Pd2GeSb [Pmc21] by HISS+SOC -> electronic DOS in a window of about ±0.2 eV centered on the Fermi energy 0.338 states/eV per atom
CaCdAsH [P63mc], +1.5% uniaxial strain along [11-20] by DFT (r2SCAN) -> ⟨ε⊥⟩ -0.399 %
YBiO2I2 [P4mm], +1% equibiaxial strain in (001) by DD-PBE0 -> calculated lowest direct bandgap 3.235 eV
GaAlO3 [P21/m] by r²SCANh -> calculated lowest direct bandgap 5.132 eV [measured: GaAlO3 (alloy, R-3c): band gap 6.45 eV (film, XPS energy-loss onset)]
Al2TiO5 [Cmcm], on the lattice of Sc2TiO5 by hybrid DFT (HSE06) -> calculated VBM–CBM gap 4.43 eV
Mg3GeSe4 [I-42m] by r²SCAN+D3(BJ) -> calculated VBM–CBM gap 1.40 eV
RbCdClBr2 [P21/m], (001) plane strained biaxially by +1.5%, remaining dimensions unchanged by PET-OMAD-S (machine-learned potential) -> energy relative to the unstrained structure 1.480 meV per atom, mean biaxial stress (tension positive) 0.474 GPa
Zr4CN3 [Pmmm] by DFT (LDA) -> ΔEf -1.92 eV atom⁻¹
HfTa2O7 [Pa-3] by r²SCAN+D3(BJ)-ATM (remark: doubtful: it includes the strain energy of another functional's geometry) -> ΔEf -3.16 eV atom⁻¹
CaNiZnAl2 [I4mm] by rVV10+U -> electronic DOS in a window of about ±0.2 eV centered on the Fermi energy 0.580 states/eV per atom
AlIrZn2 [I-4m2] by hybrid DFT (HSE06) -> calculated VBM–CBM gap 0.00 eV
Mg2Zn3CdS2Se4 [P1], -1.5% equibiaxial strain in (100) by PET-OMat-S (machine-learned potential) (remark: without LO-TO splitting) -> maximum zone-center phonon frequency (no LO-TO splitting) 345 cm^-1
V2Ni [Fmmm], +1% equibiaxial strain in (010) by DFT (r2SCAN) -> relative change in the (010) interplanar spacing -1.189 %
CaYCo2Ge2 [P-3m1] by HSEsol -> frequency of the lowest Γ-point optical mode (negative values denote imaginary frequencies) 104.8 cm^-1
ordered HgBeS0.5Se1.5 [P3m1] by TM -> V/N 21.6 Å3/atom
Pb3Sn3S4Se2 [P3m1], -1% strain applied along the [0001] axis by hybrid DFT (HSE06) -> calculated VBM–CBM gap 0.34 eV